| Compound | Symmetry | Case | Theory | Remark | Volume [Å³ per atom] | measured |
|---|---|---|---|---|---|---|
| Cu7Ru | Fm-3m | - | PBEsol | - | 11.8 | - |
| Ba2AgAuIn | Imm2 | - | r2SCAN | - | 31.1 | - |
| PuPt2 | Fd-3m | - | r2SCAN | - | 19.0 | volume 18.53 Å³/atom (diffraction) |
| Nb3WMo3 | Fmm2 | -0.75% uniaxial strain along [010] | PBEsol | - | 16.2 | - |
| ScPd5Al4 | P4/mmm | - | HSE06 | - | 14.9 | - |
| SrMgPd2Cd | I-4m2 | - | TM | - | 22.0 | - |
| CFN | I4mm | - | LDA | - | 14.3 | - |
| C3H8ClNO4 | P21/c | at 2 GPa | SevenNet-l3i5+D3(BJ) (machine-learned potential) | - | 8.2 | C3H8ClNO4 (P21/c) at ambient pressure: volume 9.71 Å³/atom (293 K, diffraction) |
| Ni2Pd4Cu3In3 | P3m1 | at 9 GPa | r2SCAN | - | 14.0 | - |
| Ga5NPAs3 | Cm | at 8 GPa | PET-OMat-S+D3(BJ) (machine-learned potential) | - | 18.0 | - |
| In2Cu2BiSb | P-4m2 | - | r2SCAN | - | 23.0 | - |
| Ru3Co2NiAl2 | P4/mmm | - | PET-OMat-S (machine-learned potential) | - | 12.6 | - |
| bcc sulphur hexafluoride | Im-3m | at 8 GPa | r²SCAN+D3(BJ) | doubtful: the pseudopotential, basis or grid may have caused an error | 10.7 | SF6 (C2/m) at ambient pressure: volume 12.64 Å³/atom (diffraction) |
| SrCaOsH6 | F-43m | - | SCAN | - | 11.3 | - |
| Fe5Al3 | Cmmm | +1.5% uniaxial strain parallel to [001] | MEAM (force field) | - | 12.3 | - |
| ordered Ga0.5Al0.5P0.25As0.75 | P3m1 | +2% uniaxial strain parallel to [0001] | LC-ωPBE | - | 21.6 | - |